We ran PBEsol on B$_{2}$Lu$_{2}$O$_{4}$SSe [Cm] (remark: without LO-TO splitting) and found that its highest Γ-point phonon frequency is 1487 cm-1.
When H$_{2}$SSr$_{2}$ [I4/mmm] is calculated with PBEsol, the conduction-band effective mass is 0.45 mₑ.
We ran PBEsol on MnCo2Al [Fm-3m] (-0.8% biaxial strain in the (001) plane) and found that its volume is 11.1 A^3/atom.
When FH$_{4}$K$_{5}$ [R$\bar{3}$m] (under +3.6% shear between [0001] and [11$\bar{2}$0]) is calculated with HSE06, the average nearest-neighbor distance is 2.752 Å, the shortest center-to-vertex distance in the K coordination polyhedron is 2.703 Å and the largest K–ligand distance in the first coordination shell is 2.863 Å.
We ran PET-OMAD-S (machine-learned potential) on CaGe$_{2}$PdPt [I$\bar{4}$m2] and found that its single-crystal elastic constant C11 is 145.2 GPa, its single-crystal elastic constant C12 is 49.67 GPa, its single-crystal elastic constant C13 is 85.04 GPa, its single-crystal elastic constant C33 is 154.6 GPa and its single-crystal elastic constant C44 is 34.25 GPa.
We ran HSE06 on MgCd3S4 [P3m1] (+1.5% uniaxial strain along [0001]) and found that its volume is 24.9 A^3/atom.
When Al$_{3}$Ga$_{2}$N$_{3}$P$_{2}$ [R3m] is calculated with SevenNet-0 (machine-learned potential), the ΔH$_{f}$ is -0.57 eV/atom.
When Fe [Fm$\bar{3}$m] (under an applied pressure of 7.5 GPa) is calculated with PBEsol (remark: doubtful), the volume is 9.6 A^3/atom. Experiment gives Fe (Fm-3m) at ambient pressure a volume of 11.58 Å³/atom (diffraction).
We ran r2SCAN on Al$_{3}$AsGaSb$_{3}$ [Pmm2] and found that its volume is 27.6 A^3/atom.
When Sc2IrPd [P4/mmm] is calculated with optB88-vdW, the ΔH$_{f}$ is -1.05 eV/atom.
When Br$_{2}$I$_{2}$Sn [C2/c] is calculated with PBEsol+D3(BJ) (remark: doubtful), the conduction-band effective mass is 0.51 mₑ.
We ran rMS-RPBEl on WReS3Te [P3m1] and found that its electronic DOS in a window of about ±0.2 eV centered on the Fermi energy is 0.377 states/eV per atom.
We ran MACE-MPA-0 (machine-learned potential) on ordered AgZn$_{0.5}$Cd$_{0.5}$ [I$\bar{4}$m2] and found that its Voigt–Reuss–Hill shear modulus is 15.37 GPa, its VRH-averaged elastic modulus E is 43.00 GPa, its single-crystal elastic constant C11 is 78.66 GPa, its single-crystal elastic constant C12 is 74.12 GPa, its single-crystal elastic constant C13 is 60.38 GPa and its single-crystal elastic constant C33 is 91.51 GPa.
We ran HSE06+D3(BJ) on Hf$_{3}$SSe$_{4}$Te [P3m1] (+1% axial strain along [11$\bar{2}$0] at fixed cross-section) and found that its calculated E$_{gap}$ is 0.00 eV.
When NbW$_{3}$ [Ama2] is calculated with PBEsol (remark: without LO-TO splitting), the highest Γ-point phonon frequency is 289 cm-1.
We ran PBEsol on Bi$_{2}$O$_{7}$Te$_{2}$ [C2/m] (uniaxial [100] strain of -2%) and found that its volume is 16.3 A^3/atom.
When Ra2YAsO6 [Fm-3m] is calculated with PET-MAD-S 1.6 (machine-learned potential), the volume is 14.4 A^3/atom.
When CeO$_{4}$Sn [P4/mmm] (under biaxial strain of -1.5% in the (001) plane) is calculated with HISS, the volume is 11.6 A^3/atom.
When Mg$_{2}$NbO$_{6}$Sc [C2/m] is calculated with MACE-MPA-0 (machine-learned potential), the ΔH$_{f}$ is -2.95 eV/atom.
We ran r2SCAN on Ag$_{2}$Mg$_{2}$P$_{4}$Sr$_{3}$ [P$\bar{3}$m1] and found that its Θ$_{D}$ (elastic) is 363.1 K.
When Al$_{3}$Fe$_{4}$GaGe$_{4}$ [I4mm] is calculated with SCAN, the calculated E$_{gap}$ is 0.00 eV.
When GeMnRb$_{2}$S$_{4}$ [I$\bar{4}$2m] is calculated with PBEsol, the conduction-band effective mass is 0.75 mₑ.
When Ge [P$\bar{6}$2m] is calculated with HISS (remark: doubtful: differences from other cells or methods may come from unequal k-meshes, smearings or other settings), the electronic DOS in a window of about ±0.2 eV centered on the Fermi energy is 0.397 states/eV per atom.
We ran AM05 on Sc2Fe3Ir [R-3m] and found that its electronic DOS in a window of about ±0.2 eV centered on the Fermi energy is 0.966 states/eV per atom, its near-E$_{F}$ spin polarization is -3.19 % and its maximum site-projected spin moment is 1.771 Bohr magnetons.
When zinc-blende MgS is calculated with MS2, the calculated E$_{gap}$ is 4.17 eV.
When Cu$_{2}$InTa$_{2}$ [I4/mmm] is calculated with vdW-DF-cx (remark: doubtful: it includes the strain energy of another functional's geometry), the ΔH$_{f}$ is 0.18 eV/atom.
When Rb2PdF6 [P-3m1] (at 5 GPa) is calculated with PBEsol (remark: without LO-TO splitting), the highest Γ-point phonon frequency is 601 cm-1.
When Cl$_{4}$F$_{2}$GeRb$_{2}$ [I4/mmm] (keeping the Cs$_{2}$GeF$_{2}$Cl$_{4}$ lattice) is calculated with DD-RSH-CAM, the calculated minimum direct band gap is 7.406 eV.
We ran TPSS on N$_{4}$Nb$_{2}$TaZr [P3m1] and found that its calculated E$_{gap}$ is 0.00 eV.
We ran PBEsol on Cu2GaBS4 [I-4, #82] (+4.5% [100] uniaxial strain, lateral dimensions fixed) and found that its calculated E$_{gap}$ is 1.53 eV.
When CuIn4Sb4S [R3m] is calculated with r2SCAN, the ρ$_{calc}$ is 5.487 g cm⁻³, the average nearest-neighbor distance is 2.679 Å, the unit-cell edge length a is 4.487 Å, the c lattice constant is 54.26 Å and the mean Cu-site bond distance (CN = 4) is 2.599 Å.
We ran r2SCAN on MgP$_{2}$ [Pna2$_{1}$] and found that its unit-cell edge length a is 9.848 Å, its lattice constant b is 5.370 Å, its c lattice constant is 5.242 Å, its ρ$_{calc}$ is 2.067 g cm⁻³ and its average nearest-neighbor distance is 2.296 Å.